| Formula | Space group | Case | Functional | Remark | Result | lab value |
|---|---|---|---|---|---|---|
| GdSH | P-6m2, #187 | - | HSE06 | - | largest spin moment on one atom 6.868 μB | - |
| FeOI | P2/c | - | HSE06 | - | largest spin moment on one atom 4.040 μB | - |
| ordered Ta0.5Nb0.5Co2 | P-3m1, #164 | - | PBEsol | doubtful: two programs disagree under PBEsol | largest spin moment on one atom 0.443 μB | - |
| NaMnSi2O6 | C2/c, #15 | spins alternating (001) planes | r²SCAN | - | largest spin moment on one atom 3.701 μB; energy relative to the ferromagnetic start 1.34 meV per Mn atom | - |
| ordered CrSeCl0.5I0.5 | Pmm2, #25 | +3% biaxial strain in the (001) plane, other dimensions held | HSE12s | - | largest spin moment on one atom 3.240 μB | - |
| ordered Ba0.5Sr0.5Co2O4 | P-3, #147 | -1.5% uniaxial strain along [0001] | PBEsol | - | largest spin moment on one atom 2.042 μB; energy relative to the unstrained cell 1.053 meV/atom; uniaxial stress, positive in tension -1.532 GPa | - |
| Cs5CoSeO2 | P4/mmm, #123 | - | PBEsol | - | largest spin moment on one atom 1.727 μB | - |
| SrMg2NiF8 | P2/m, #10 | - | r²SCAN | - | largest spin moment on one atom 1.774 μB | - |
| Ba2SrFeSe6 | I4/m, #87 | - | r2SCAN+SOC | - | largest spin moment on one atom 3.353 μB; largest orbital moment on one atom, in size 0.053 μB | - |
| PbMoF6 | P312, #149 | - | sX-LDA | - | largest spin moment on one atom 1.805 μB | - |
| CuGe2O5 | P-1, #2 | - | BLYP+D3(BJ) | - | largest spin moment on one atom 0.597 μB | - |
| Mn2O3 | R-3, #148 | -3% biaxial strain in the (0001) plane | LDA | - | largest spin moment on one atom 4.908 μB | unstrained Mn2O3 (Pbca): ordered moment = 4.2 μB (for Mn, 2 K, neutron powder diffraction) |
| VCuO2 | P63/mmc, #194 | on the lattice of ScCuO2 | r2SCAN+SOC | - | largest spin moment on one atom 1.883 μB; largest orbital moment on one atom, in size 0.026 μB | - |
| Ca2MnGeSi2 | Fddd, #70 | - | PBE | - | largest spin moment on one atom 3.250 μB | - |
| MgFeCl6 | R-3, #148 | spins alternating (0001) planes | PBEsol | - | largest spin moment on one atom 1.637 μB; energy relative to the ferromagnetic start -0.80 meV per Fe atom | - |
| Ba3MnSb2O6 | P-3m1, #164 | at 3 GPa | HSE06 | - | largest spin moment on one atom 4.468 μB | - |
| Sc2V2AsP3O16 | Cm, #8 | spins alternating (001) planes | r²SCAN | - | largest spin moment on one atom 1.862 μB; energy relative to the ferromagnetic start -2.91 meV per V atom | - |
| MnRe2O8 | P-3m1, #164 | +1.5% biaxial strain in the (0001) plane | r2SCAN+rVV10 | not the ground state | largest spin moment on one atom 4.304 μB; energy relative to the unstrained cell 1.079 meV/atom; mean in-plane stress, positive in tension 0.737 GPa | - |
| KLaRu2O6 | C2/m, #12 | - | PBEsol | - | largest spin moment on one atom 1.249 μB | - |
| C4H12Br2CuN20 | P4nc, #104 | on the lattice of C4H12Cl2CuN20 | HISS | - | largest spin moment on one atom 0.783 μB | - |
| NbVI6 | P-31m | - | MS0 | - | largest spin moment on one atom 2.455 μB | - |
| VCl3 | - | 2D form, on the lattice of TiCl3 | LDA | - | largest spin moment on one atom 1.785 μB | - |
| BiMnO3 | C2/c | spins alternating (100) planes | HSE06 | - | largest spin moment on one atom 4.527 μB | BiMnO3 (monoclinic perovskite, C2): ordered moment = 3.2 μB (for Mn, 20 K, neutron powder diffraction) |
| NaFe2BiO6 | R3, #146 | spins alternating (0001) planes | r²SCAN | - | largest spin moment on one atom 3.876 μB; energy relative to the ferromagnetic start 110.4 meV per Fe atom | - |